Formula & Space group & System & Method & Remark & Result & experiment \\
\hline
ordered WS$_{0.5}$Se$_{1.5}$ & - & ultrathin sheet & DFT (LDA) & doubtful & electron affinity 3.62 eV & - \\
Ag$_{6}$GaSn & Pmm2, No. 25 & - & PET-MAD-S 1.6 (machine-learned potential) & without LO-TO splitting & ω$_{max}$(Γ) 158 cm^-1 & - \\
Ga$_{2}$AlPSb$_{2}$ & Imm2, No. 44 & - & DFT-PBE & - & cell volume per atom 26.7 Å³/atom & - \\
AgInAsCl & P3m1 & - & DFT-PBEsol & - & softest optical mode frequency at q = 0 (negative if unstable) 23.93 cm^-1 & - \\
wurtzite InSb & P6$_{3}$mc, No. 186 & - & PET-OMat-S (machine-learned potential) & - & stiffness matrix element C44 16.24 GPa; Poisson's ratio from the Hill-averaged bulk and shear moduli 0.293; estimated Vickers hardness (empirical correlation) 2.894 GPa; polycrystalline longitudinal sound velocity 3.489 km s⁻¹; transverse elastic wave velocity in the polycrystal 1.888 km s⁻¹; Debye temperature from elastic constants 189.0 K & InSb (F-43m): microindentation hardness 225 kgf/mm², or 2.21 GPa, longitudinal speed of sound 3.59 km/s (293 K), transverse speed of sound 1.91 km/s (293 K), Debye temperature 203 K (referred to 0 K); InSb (sphalerite, F-43m): Poisson's ratio 0.27 \\
Dy$_{6}$Co$_{6}$P$_{17}$ & I$\bar{4}$3m, No. 217 & - & DFT-PBE & - & ΔH$_{f}$ -0.80 eV atom⁻¹ & - \\
NbRu3O8 & Cmmm & at 2 GPa & DFT-PBEsol & - & cell volume per atom 10.6 Å³/atom & - \\
anatase TiO$_{2}$ & I4$_{1}$/amd, No. 141 & - & DFT-PBEsol & without LO-TO splitting & ω$_{max}$(Γ) 628 cm^-1 & highest zone-centre phonon 639 cm⁻¹ (anatase, powder, Raman) \\